First-principles data

Measurements on Fe2B (I4/mcm) find an ordered moment of 1.9 μB (tetragonal CuAl2-type, for Fe) and a saturation magnetisation of 1.596 T (tetragonal, 293 K). Fe₂B in #140 was studied in PBEsol, where its largest atomic moment equals 1.65 μB, its magnetisation equals 1.47 T, its size of the spin polarisation at Fermi level equals 14 % and its lead of parallel spins over the best other order equals 61 meV per magnetic atom.

Within r2SCAN, YMnIr in #1 is found to have a density of 10.27 g/cm³, a cohesive energy of 5.46 eV/atom and a states at Fermi level of 0.674 per eV per atom.

When NaMnCrF6 (P321) is measured, the density is 3.52 g/cm³ (single crystal). Within r2SCAN+U, NaMnCrF₆ in #150 is found to have a density of 3.49 g/cm³ and an energy above competing phases of -13 meV/atom.

Within HSE06, Sn₃O₄ in #14 is found to have a magnetic moment of 0.00 μB per atom.

CuIn₃Al₈Sb₁₂ in #1 was studied in r2SCAN+rVV10, where its bulk modulus equals 54 GPa.

Within r2SCAN+rVV10, Pd3Pt4Al in I4/mmm is found to have a theoretical band gap of 0.00 eV.

Within r2SCAN, the (010) surface of Ti8C4N3 in C2/m is found to have a surface energy of 1.77 J/m².

Zr₄Co₂In₅ in #10 was studied in PBEsol, where its bulk modulus equals 104 GPa.